Computed values

Ta-Ru compound TaRu2 (Fd-3m) by vdW-DF-C09 => density of states N(E) averaged over approximately EF ± 0.4 eV 1.141 states/eV per atom
NbW3S6Se2 (Imm2), bismuth atom occupying a selenium lattice site (Bi_Se), 1/4 substitution by r²SCAN+D3(BJ)-ATM+SOC => density of states N(E) averaged over approximately EF ± 0.4 eV 0.338 states/eV per atom
Mn-Co-Ni compound Mn2Co3Ni3 (P4mm), neutral nitrogen interstitial defect (N_i), 32-atom supercell by HSE06 hybrid DFT => net spin magnetization integrated over the cell 60.65 μB, largest atomic spin magnetic moment 3.863 μB
In2B3N5 (Cm), neutral vacant nitrogen site (Va_N) (site 5 of 5), supercell size: 30 atoms, reference: pure elements by PET-OMat-S (machine-learned potential) => E_f 4.03 eV
fcc Co, substitutional antimony (Sb_Co), 1/27 substitution by r2SCAN meta-GGA => ΔE_sub 1.35 eV
Zr-W-Cr-Mo compound Zr2WCrMo2 (C2/m) by TM => V/N 17.4 Å^3/atom
rubidium calcium zinc sulfide (Rb2CaZn2S4) (C2/m) by PET-OMat-S (machine-learned potential) => polycrystalline shear modulus in the Voigt-Reuss-Hill approximation 16.93 GPa, modulus of elasticity (Hill average) 42.42 GPa, Poisson's ratio from the Hill-averaged bulk and shear moduli 0.253, aggregate compressional wave velocity VP 3.903 km/s, polycrystalline transverse sound velocity 2.245 km/s, θD from elastic constants 251.2 K
perovskite RbCuF3 (I4/mcm) by r2SCAN meta-GGA => lattice parameter a 5.936 Å, unit-cell parameter c 7.910 Å, mass density 4.910 g cm⁻³, avg. NN distance rNN 2.104 Å, closest atom–atom distance 1.884 Å [measured: a = 6.001, c = 7.894 Å (tetragonal distorted perovskite)]
scandium titanium boride (Sc2TiB6) (P6/mmm), (10-10)-oriented surface, 4.6 Å thick layer by DFT (PBEsol) => calculated bandgap 0.00 eV
Ta-Pt compound Ta5Pt (Cmmm) by EAM (force field) => bulk modulus 190 GPa
LiInS2 (Pna21), (100) surface, 13.8 Å film by r²SCAN+D3(BJ)-ATM => calculated lowest direct band-gap energy E_dir 2.158 eV [measured: bulk LiInS2 (orthorhombic wurtzite-type (beta-NaFeO2 type), Pna21): band gap 3.57 eV (single crystal, 300 K, optical absorption edge)]
barium strontium scandium oxide (BaSr2Sc2O6) (I4/mmm) by HSE06 hybrid DFT => lattice parameter a 4.092 Å, unit-cell parameter c 20.66 Å, mass density 4.787 g cm⁻³, avg. NN distance rNN 2.145 Å, closest atom–atom distance 1.929 Å